Simulation summary

DFT-r2SCAN run on orthorhombic lutetium molybdate finished: mean atomic volume = 19.9 Å3/atom
DFT-r2SCAN run on hexagonal yttrium fluoroselenide (space group P6₃/mmc, #194) finished: mean atomic volume = 21.4 Å3/atom [lab value: YSeF (Pnma): volume = 21.28 Å³/atom (diffraction)]
DFT-PBEsol run on tetragonal HfBi (space group P4/nmm, #129) finished: mean atomic volume = 24.7 Å3/atom
r²SCAN+D4 run on monoclinic BiO(HCO₂) (space group P2₁/m, #11) finished: mean atomic volume = 11.8 Å3/atom
r²SCAN+rVV10 run on hexagonal NaVSb₂ (space group P6̄m2, #187) finished: mean atomic volume = 23.8 Å3/atom
DFT-HSE06 run on MgBe2P2 (space group P-3m1) finished: mean atomic volume = 14.2 Å3/atom
r²SCAN+rVV10 run on monoclinic AgHgAuS₂ (space group C2/c, #15) finished: mean atomic volume = 22.0 Å3/atom
DFT-r2SCAN run on SrRh2SbAs (space group I4mm) finished: mean atomic volume = 21.6 Å3/atom